Simulation summary

DFT-PBEsol gives indium gallium aluminum sulfide (InGa2AlS6) (R3) an electron effective mass m* of 0.11 m₀.
PBE+D3(BJ) gives zirconium selenide (ZrSe2) (P-3m1) (uniaxial ε_[1-100] = +2%, ε_⊥ = 0) a softest optical mode frequency at q = 0 (negative if unstable) of 100.3 cm⁻¹.
PW91 gives manganese nickel gallium nitride (Mn2NiGaN) (P4/mmm) (sheared by +5.4% between the [001] and [100] axes) a net magnetization of 0.6 μ_B/atom.
SCAN gives a sheet of SnSSe a theoretical bandgap energy of 1.3 eV.
PBE+U gives potassium manganese palladium fluoride (KMnPdF5) (Imma) a net magnetization of 0.0 μ_B/atom.
DFT-PBE gives InGa2AlO6 (R3) (-4.5% uniaxial strain along [1-100]) an E(ε) − E(0) of 17.81 meV/atom and a stress along the uniaxial loading direction (positive for tension) of -12.02 GPa.
DFT-PBEsol gives VO2(R) an atomic volume of 10 Å^3/atom. Experimentally, it has a volume of 9.77 Å³/atom (diffraction).
DFT-PBEsol gives LaAlGe (P-6m2) an atomic volume of 23 Å^3/atom. When LaAlGe (I41md) is measured, the volume is 23.23 Å³/atom (diffraction).
PBEsol+D3(BJ) predicts that Li2CdSiTe4 (I-4) has an atomic volume of 29 Å^3/atom.
revPBE gives L12 Pt3In (Pm-3m) (+0.8% biaxial strain in the (111) plane) (remark: doubtful: it includes the strain energy of another functional's geometry) an E(ε) − E(0) of -7.887 meV/atom.
DFT-PBE gives CuInSSe (R3m) (uniaxially strained by -0.5% along [11-20]) an atomic volume of 23 Å^3/atom.
DFT-PBEsol gives SiSn (Fm-3m) an atomic volume of 22 Å^3/atom.